formula, space group, case, theory, theoretical band gap [eV], observed
B5AlN6, R3, +2% uniaxial strain along [0001], DFT (LDA), 4.92, -
ordered Hf0.75Zr0.25O2, Cmmm, -, HSE06@PBE, 5.38, -
ordered Zr0.5Ti0.5O2, P-4m2, at 12 gigapascals, hybrid DFT (HSE06), 3.98, "Zr0.5Ti0.5O2 (alloy, Pbcn) at ambient pressure: band gap 3.65 eV (diffuse reflectance at room temperature)"
AlB2As3, P3m1, "+1.6% biaxial strain in the (0001) plane, other dimensions held", r2SCAN+rVV10, 0.00, -